Calculated properties

r2SCAN+rVV10 predicts that C10H4Br2N4S4 (space group P2_1/c) has an energy of formation of 0.2 eV per atom.
DFT (r2SCAN) gives Al2Rh2CoCrTi2 (space group P-4m2) a bulk modulus of 172 GPa.
DFT (r2SCAN) predicts that BiIrTi6 (space group Pm-3) has a mean Bader basin volume (Ti) of 13.0 Å³, a mean Bader basin volume (Ir) of 29.7 Å³ and a mean Bader basin volume (Bi) of 28.0 Å³.
hybrid DFT (HSE06) gives Mn2Ba2OSe2F2 (space group I4/mmm) a theoretical least direct gap of 3.16 eV.
DFT (r2SCAN) predicts that Ag2NdSi2 (space group I4/mmm) has a states at the Fermi level of 0.21 per eV per atom.
r2SCAN+U+rVV10 predicts that C12H18Co3N4O18 (space group P-1) has an electrons per atom (filled shells, C 2p) of 2.1, a band centre from the valence band top (filled shells, C 2p) of -5.86 eV, an electrons per atom (filled shells, O 2p) of 4.9 and a band centre from the valence band top (filled shells, O 2p) of -4.13 eV.
DFT (r2SCAN) gives Pd5Ca2Sb2 (space group P4/mmm) an energy of formation of -0.7 eV per atom.
r2SCAN+rVV10 gives CsTlThCl6 (space group P-31c) an energy of formation of -2.2 eV per atom.
r2SCAN+rVV10 gives HgAgCsCl4 (space group P2_1/m) a volume of 29 Å³ per atom.
DFT (r2SCAN) predicts that Pt5SnP (space group P4/mmm) has a states at the Fermi level of 0.33 per eV per atom.
DFT (r2SCAN) predicts that MnCuRbSe2 (space group I-4m2) has an electrons per atom (filled shells, Rb 4p) of 6.0, a band centre from the valence band top (filled shells, Rb 4p) of -11.55 eV, an electrons per atom (filled shells, Cu 3d) of 9.8, a band centre from the valence band top (filled shells, Cu 3d) of -1.75 eV, an electrons per atom (filled shells, Mn 3d) of 5.4 and a band centre from the valence band top (filled shells, Mn 3d) of -2.69 eV.
DFT (r2SCAN) predicts that In3S4 (space group Fd-3m) has a shear modulus of 11.3 GPa, a Young's modulus of 32.0 GPa, a Poisson ratio of 0.41, a density of 4.66 g/cm³, a hydrostatic bulk modulus of 61.5 GPa and a universal anisotropy index of 1.2.
r2SCAN shifted to the HSE06 gap+SOC predicts that InCsPo2 (space group I4/mcm) has a refractive index at long wavelengths of 2.92, an electronic permittivity of 8.53, a refractive index at 589 nm of 3.12, a birefringence at long wavelengths of 0.465, a birefringence at 589 nm of 0.833 and an onset of direct absorption at 1 per μm of 1.26 eV.
DFT (r2SCAN) predicts that Pd3Ba4 (space group I-43d) (remark: metallic, and in good metals electrons carry most of the heat) has a bulk over shear modulus of 2.35, a longitudinal sound speed of 2.62 km/s, a transverse sound speed of 1.37 km/s, a mean sound speed of 1.53 km/s, a Debye temperature of 141 K and a minimum lattice thermal conductivity of 0.29 W/(m K).
DFT (r2SCAN) gives MgYSi3 (space group Cmcm) a states at the Fermi level per eV per atom of its element (Y 4d) of 0.54 and a states at the Fermi level per eV per atom of its element (Si 3p) of 0.32.
r2SCAN+rVV10 shifted to the HSE06 gap gives AuGdSrSe3 (space group Cmcm) a refractive index at 589 nm (along a) of 3.14, a refractive index at 589 nm (along b) of 3.04 and a refractive index at 589 nm (along c) of 3.13.
DFT (r2SCAN) predicts that MgTm2Ge2 (space group P4/mbm) has a nearest neighbours (Ge–Ge) of 2.51 Å, a nearest neighbours (Mg–Ge) of 2.83 Å and a nearest neighbours (Tm–Ge) of 2.90 Å.
DFT (r2SCAN) predicts that HgCuPbO4 (space group Imma) has a net moment of 0.0 μB per atom.
r2SCAN shifted to the HSE06 gap predicts that Cr4BeZnS8 (space group F-43m) has a refractive index at long wavelengths of 2.79, an electronic permittivity of 7.76, a refractive index at 589 nm of 3.07, an onset of direct absorption at 1 per μm of 2.56 eV, a theoretical onset above band gap of 0.17 eV and an onset of direct absorption at 10 per μm of 2.90 eV.
DFT (r2SCAN) gives Ni2InSn (space group Pmmn) a nearest neighbours (Ni–Ni) of 2.51 Å, a nearest neighbours (Ni–Sn) of 2.58 Å and a nearest neighbours (Ni–In) of 2.65 Å.
DFT (r2SCAN) predicts that Cu2PdMg3 (space group P4/mmm) has a permittivity at 633 nm (ε1) of -13 and a permittivity at 633 nm (ε2) of 12.
DFT (r2SCAN) gives Cr4Mo (space group I4/m) an energy of formation of 0.1 eV per atom.
DFT (r2SCAN) gives In3Sr7O2 (space group Cmmm) a theoretical band gap of 0.0 eV.
DFT (r2SCAN) predicts that Au2AgSc2 (space group P4/mbm) has a unscreened plasma energy of free electrons of 4.11 eV, a least unscreened plasma energy over polarisations of 3.76 eV, a lowest plasmon of 4.88 eV, a width of clear window above plasmon of 0.00 eV, a plasmonic quality −ε1/ε2 at 633 nm of 0.38 and a sunlight absorbed by an opaque piece of 40 %.
hybrid DFT (HSE06) gives C11H9ClO4 (space group P2_1) a theoretical least direct gap of 2.93 eV and a theoretical band gap with spin-orbit coupling of 2.93 eV.
r2SCAN+U gives Fe2CaBa3O9 (space group P6_3/mmc) an energy above hull of 0.0 meV/atom and a density of 5.68 g/cm³.
hybrid DFT (HSE06) gives BaTiS3 (space group Pnma) a theoretical band gap of 0.7 eV. In the lab, BaTiS3 (quasi-1D hexagonal, P63cm) shows a band gap of 0.28 eV (optical absorption).
DFT (r2SCAN) gives Ti4Hf2C3S3 (space group C2/c) a states at the Fermi level per eV per atom of its element (Hf 5d) of 0.24, a states at the Fermi level per eV per atom of its element (Ti 3d) of 0.49, a states at the Fermi level per eV per atom of its element (C 2p) of 0.025 and a states at the Fermi level per eV per atom of its element (S 3p) of 0.026.
r2SCAN+U+rVV10 gives ScFeTlCl6 (space group C2) an energy above hull of 25 meV/atom, a density of 3.44 g/cm³ and a formation energy with spin-orbit coupling of -1.715 eV/atom.
r2SCAN+rVV10 gives ZrGaRbBr6 (space group P-31c) a volume of 37 Å³ per atom.
DFT (r2SCAN) predicts that Co3Ti2Mg (space group P4/mmm) has a field gradient Vzz (Mg) of -0.48 ×10²¹ V/m², a field gradient's asymmetry (Mg) of 0.00, a quadrupole coupling size (Mg) of 2.32 MHz, a highest NQR line (Mg) of 0.697 MHz, a field gradient Vzz (Ti) of 0.87 ×10²¹ V/m² and a field gradient's asymmetry (Ti) of 0.00.
r2SCAN+rVV10 shifted to the HSE06 gap gives PdC10N2H10Cl6 (space group P-1) an onset of direct absorption at 1 per μm of 3.61 eV, a theoretical onset above band gap of 0.18 eV, an onset of direct absorption at 10 per μm of 3.97 eV, a direct absorption at 589 nm of 0.00 per μm and an efficiency of an ideal solar cell 0.5 μm thick by direct absorption of 0.7 %.